Computed values

Crystal; Space group; Case; experimental value; Functional; Remark; Result
Tl₂TeBr₆; P4/mnc, no. 128; -; -; DFT (LDA); -; formation energy -0.55 eV/atom
CsCl-type CsBr; Pm-3m; -; refractive index 1.6984 (cubic, at 589 nm, 298 K); DFT (LDA); of the electrons alone, at long wavelengths; "refractive index 1.84; optical anisotropy Δn 0.000"
orthorhombic CsPbBr3; Pnma; -; bulk modulus 15.5 GPa; optB86b-vdW, Reuss's bound, as under hydrostatic pressure; it relaxed far from the starting structure; bulk modulus K 16 GPa
Co2MnSn; Fm-3m; -; saturation moment per atom 1.27 μB (saturation magnetisation); BEEF-vdW; -; net magnetic moment μ 1.27 Bohr magnetons per atom
IrS₂; Pnma, no. 62; -; volume 16.54 Å³/atom (diffraction); revPBE+D3; -; average volume per atom 16.3 Å³/atom
Sn₂Na₃ClF₆; R3̄c, no. 167; on the r2SCAN structure; -; DFT-HSE06; -; calculated Eg^dir 4.47 eV
spinel CdIn2O4; Fd-3m; -; a = 9.167 Å (spinel); DFT-r2SCAN; -; a 9.200 Å
2D layered perovskite Cs₃Sb₂I₉; -; on the r2SCAN+rVV10 structure; -; DD-RSH-CAM with spin-orbit coupling; -; calculated Eg^dir 2.17 eV
Al₂MgO₄ spinel; -; -; longitudinal speed of sound 9.956 km/s (spinel, single crystal, 298 K, natural ordered spinel, isotropic average from single-crystal elastic constants, resonant ultrasound), transverse speed of sound 5.65 km/s (spinel, isotropic polycrystalline average), Debye temperature 862 K (300 K, from elastic constants, derived from measured elastic moduli at T); BEEF-vdW; -; "sound velocity, longitudinal 9.51 km/s; S-wave velocity VS 5.36 km/s; Debye temp. 816 K"
BiTeCl; P6₃mc, no. 186; -; band gap 0.77 eV (an absorption edge that doping may raise slightly, at 5 K, by infrared transmission, on thin flakes); PBE0; -; calculated Eg^dir 2.80 eV
PbFeO₄B; Pnma, no. 62; -; -; r²SCAN+U, Reuss's bound, as under hydrostatic pressure; -; bulk modulus K 60 GPa
xenotime YPO4; I41/amd; -; highest zone-centre phonon 1056 cm⁻¹ (295 K, micro-Raman); BEEF-vdW; without LO-TO splitting; highest optical phonon frequency at Γ 1007 cm⁻¹
cubic SrTiO3; Pm-3m; -; -; BLYP; the highest polar mode's; νTO(Γ) 497 cm⁻¹
KSb5S8; Pc; -; -; HSEsol; -; average volume per atom 25.4 Å³/atom
Mo₃Zn₂O₈; P6₃mc, no. 186; -; volume 11.06 Å³/atom (293 K, diffraction); PBE+U; -; average volume per atom 11.4 Å³/atom
Cu₃Ba₄Ge₂₀; Pm3̄n, no. 223; -; -; DFT-r2SCAN; -; formation energy -0.32 eV/atom